According to PET-OMAD-S (machine-learned potential), ordered Mg0.5Zn0.5O in R-3m, #166 (uniaxial strain ε = -1.6% along [1-100]) has a softest optical mode frequency at q = 0 (negative if unstable) of 163.9 cm⁻¹.
At the r2SCAN meta-GGA level, hexagonal Na3Sb in P63/mmc (+1% biaxial strain in the (0001) plane) shows a unit-cell parameter a of 5.373 Å, a c of 9.463 Å, a density of 2.678 g/cm^3, an average nearest-neighbor distance of 3.125 Å, a shortest Sb–neighbor distance in the first coordination shell of 3.102 Å and a maximum first-shell bond length around antimony of 3.482 Å. In the lab, unstrained Na3Sb (P63/mmc) shows a = 5.366 Å. In the lab, unstrained Na3Sb (hexagonal, P63/mmc) shows a density of 2.67 g/cm³ (calculated density).